At the r2SCAN+rVV10 level, orthorhombic SrHfO3 in Pnma shows a B_0 of 171 GPa.

At the r2SCAN level, NaAlSiSe4(100) in I-4 (remark: perhaps lowered by a distortion) shows a surface energy of 0.49 J/m^2.

According to r2SCAN+rVV10, OsAs4 in P21/c has an E_f of -0.09 eV per atom.

According to r2SCAN, NaY3Sc4Si3Te in P4/nmm (remark: the magnetic order is undecided) has a largest atom-resolved magnetic moment of 0.34 μ_B, a μ_0M_s of 0.13 T, an absolute value of the spin polarization at E_F of 41 % and a magnetic energy difference ΔE = E_other − E_FM (lowest-energy other order) of 0.0 meV per magnetic atom.

At the r2SCAN+rVV10 level, Li2NiSn in F-43m shows a magnetic moment per atom of 0.00 Bohr magnetons per atom.

At the r2SCAN level, H_i in AuAl in Pnma shows a difference in total cell magnetic moment (with minus without one interstitial H atom) of 0.00 μ_B.

At the r2SCAN level, Nb10ZnAl4 in P42/mnm shows an elastic shear modulus of 88 GPa and a tensile modulus of 224 GPa.

At the PBEsol level, the (001) surface of CaLaAlSi in Amm2 shows a surface energy of 0.62 J/m^2.

At the r2SCAN level, Ca2Mg2ThGe3O12 in I-42d shows a magnetic moment per atom of 0.00 Bohr magnetons per atom.

At the r2SCAN level, ScVO4 in C2/m shows a calculated band gap of 3.20 eV. When ScVO4 (I41/amd) is measured, the optical gap is 3.49 eV (77 K, lowest band of the luminescence excitation spectrum).

According to r2SCAN+rVV10, V_Te^{×} in LiSr4BiTe3 in Pnma has a M_tot(with vacancy) − M_tot(pristine) of 0.00 μ_B.

At the HSE06 level, Ga2S3 in Imm2 shows a magnetic moment per atom of 0.00 Bohr magnetons per atom.

At the r2SCAN level, Ca2Rh3Ir3B4 in P2/m shows an E_f of -0.68 eV per atom.

According to r2SCAN, ScHfZrCo3Si3 in Pna21 has a largest atom-resolved magnetic moment of 0.99 μ_B, a μ_0M_s of 0.00 T, an absolute value of the spin polarization at E_F of 0.00 % and a magnetic energy difference ΔE = E_other − E_FM (lowest-energy other order) of -14 meV per magnetic atom.

According to HSE06, H-type La2Si2O7 in P-1 has an ε(0) of 14.5.

At the r2SCAN level, Sc4Ta2C4O in P-3m1 shows an E_f of -1.30 eV per atom.